Calculated properties

TiZr2S6, sheet, uniaxially strained in-plane by -2.4%, normal to a shortest lattice vector
functional: GGA-PBE
valence band maximum below the vacuum level: 5.99 eV

Li4In2GaAs in R-3m, no. 166, uniaxial strain ∥ [11-20]: +0.8%
functional: GGA-PBEsol
V/N: 17.3 A^3/atom

Ni2PAsSe6 in Cm, -1.2% biaxial strain in the (001) plane
functional: rev-vdW-DF2
V/N: 20.6 A^3/atom

WMoS4, sheet, -0.75% uniaxial strain in its plane, at right angles to a shortest lattice vector
functional: GGA-PBE
EA: 4.10 eV

Sn4ZnSe5 in I4/mmm, no. 139, at p = 1.5 GPa
functional: r²SCAN
computed band gap Eg: 0.00 eV

Sr2TiNbO6 in I4/m, +3% biaxial strain in the (001) plane, other dimensions held
functional: GGA-PBEsol
density of states within about 0.2 eV of the Fermi energy: 0.224 states/eV per atom
strain energy Es: 25.16 meV atom⁻¹
average in-plane stress (tensile positive): 10.59 GPa

Ga2TeSe in P3m1, no. 156, uniaxial strain ∥ [11-20]: +1.6%
functional: HSE06@PBE
computed direct gap Eg,dir: 0.315 eV
expt.: GaTe0.5Se0.5 (alloy, monoclinic, C2/m): band gap = 1.8 eV (nanostructure, photoluminescence)

KSrWNbO6 in F-43m, no. 216
functional: r²SCAN
V/N: 12.7 A^3/atom

CuCrAsI in R3m, no. 160, (0001) biaxial strain, ε = +3%
functional: GGA-PBE
εzz (z normal to the (0001) plane): -3.227 %

MgScTe2I in I-4m2, no. 119
functional: GGA-PBEsol
V/N: 33.7 A^3/atom

SnCdO2 in P4mm
functional: WC
computed band gap Eg: 0.72 eV

HfSnO4 in I-4, no. 82
functional: GGA-PBE
computed direct gap Eg,dir: 3.664 eV